First-principles data

MgCeSn in I4/mmm, tetragonal by PBEsol+SOC → N(E) within ~0.2 eV of E_F 2.930 states/eV per atom, maximum spin magnetic moment on a single atom 0.681 μ_B, largest magnitude of the atomic orbital moment μ_L 0.590 μ_B [experimental value: MgCeSn (Pnma): ordered moment 1.45 μB (for Ce, 2 K, neutron powder diffraction)]
Sn3Si6C in Imm2, orthorhombic, under 2 GPa pressure by GGA-PBEsol → lowest q = 0 optical phonon frequency ν_opt (minus sign if imaginary) 51.08 1/cm
Al2Te3Se2 in Cm, monoclinic by r²SCANh → calculated energy gap 1.79 eV
CdSn3O4 in Pmm2, orthorhombic by CAM-B3LYP → calculated lowest direct bandgap 3.987 eV
CsMg4As3 in P4/mmm by PBEsol+D3(BJ) → θ_D^el 286.1 K
MoW3Te8 in P-6m2, hexagonal by rVV10 → mean atomic volume 28.9 A^3/atom
B7P2As3Sb2 in R3m, rhombohedral by LDA (remark: doubtful: it includes the strain energy of another functional's geometry) → formation energy 0.06 eV per atom
InGaAl2N4 in I-42m, tetragonal, (001)-plane biaxial strain: -1.2% by r²SCAN → strain energy E_s 2.796 meV per atom, average in-plane normal stress (+ tensile, − compressive) -3.075 GPa